Calculated properties

1. monoclinic Pb2As2O7 (space group C2/m): HSE06 formation energy -1.28 eV/atom
2. trigonal NaFe2O3 (space group P-3m1): r2SCAN density 4.91 g/cm³, energy above competing phases 69 meV/atom, cohesive energy 4.76 eV/atom, states at Fermi level 0.26 per eV per atom
3. tetragonal Sr2SiO4 (space group I4/mmm): PBE formation energy -2.78 eV/atom [lab value: Sr2SiO4 (phase not stated): formation enthalpy = -2304.5 kJ/mol, or -3.4121 eV/atom (298 K)]
4. cubic ZrRhAs (space group F-43m): HSE06 computed least direct gap 1.99 eV
5. monoclinic Sc2ICl2 (space group C2/m): HSE06 computed least direct gap 1.07 eV
6. KBiO2 (space group C2/c): r2SCAN+rVV10 shear modulus 21 GPa, Young's modulus 54 GPa
7. rhombohedral Rb2Co2O5 (space group R-3m): r2SCAN+U density 3.97 g/cm³
8. AgIO3 (space group R-3): r2SCAN volume 16.4 Å³/atom [lab value: AgIO3 (Pca21): volume = 15.94 Å³/atom (diffraction)]
9. monoclinic Ba2CeTaO6 (space group C2/m): r2SCAN+U density 7.19 g/cm³, energy above competing phases -46 meV/atom
10. orthorhombic SbSBr (space group Pnma): r2SCAN+D4 volume 27.2 Å³/atom [lab value: volume = 26.18 Å³/atom (diffraction)]
11. ZnCo3S4 (space group I-42m), double counting: fixed, kelvin: 600: PBEsol+DMFT at 600 K with a fixed double counting, paramagnetic paramagnet's gap by DMFT 0.0 eV, paramagnet's largest lasting local moment along one axis by DMFT 1.9 μB, largest instantaneous local moment along one axis by DMFT 2.16 μB
12. tetragonal NpRh4As3 (space group P4/mmm): PBE magnetic moment 0.00 μB/atom
13. cubic ScMnNi4 (space group F-43m): r2SCAN largest atomic moment 4.04 μB, magnetisation 0.86 T, size of the spin polarisation at Fermi level 71 %
14. hexagonal NaSrAs (space group P-62m): r2SCAN bulk modulus 37 GPa
15. trigonal Tl2O (space group P-3m1): r2SCAN+rVV10 volume 22.8 Å³/atom [lab value: Tl2O (R-3m): volume = 22.51 Å³/atom (diffraction)]
16. HgCr2O4 (space group Fd-3m): HSE06 computed least direct gap 3.09 eV
17. Ba3Tb2O5I2 (space group I4/mmm): r2SCAN+rVV10 volume 22.9 Å³/atom
18. tetragonal Li2ThRe2O7 (space group I4/mmm): r2SCAN formation energy -2.18 eV/atom
19. hexagonal CoWN2 (space group P63/mmc), double counting: fixed, kelvin: 600: PBEsol+DMFT at 600 K with a fixed double counting magnetic ions' share of the states at the poorer edge of the gap by DMFT, taken as 0 if there is no gap or a wide band sets it 0.0 %, mean lasting moment of the Co atoms by DMFT 1.9 μB
20. BaAs3 (space group C2/m): r2SCAN+rVV10 computed band gap 0.00 eV
21. monoclinic K2AgVCl6 (space group C2/m): HSE06 computed least direct gap 2.69 eV
22. CoScTe (space group F-43m): r2SCAN+rVV10 shear modulus 76 GPa, Young's modulus 190 GPa
23. YbOs2Si (space group Cmcm): r2SCAN magnetic moment 0.00 μB/atom
24. LuAlSi (space group Cmcm): r2SCAN bulk modulus 99 GPa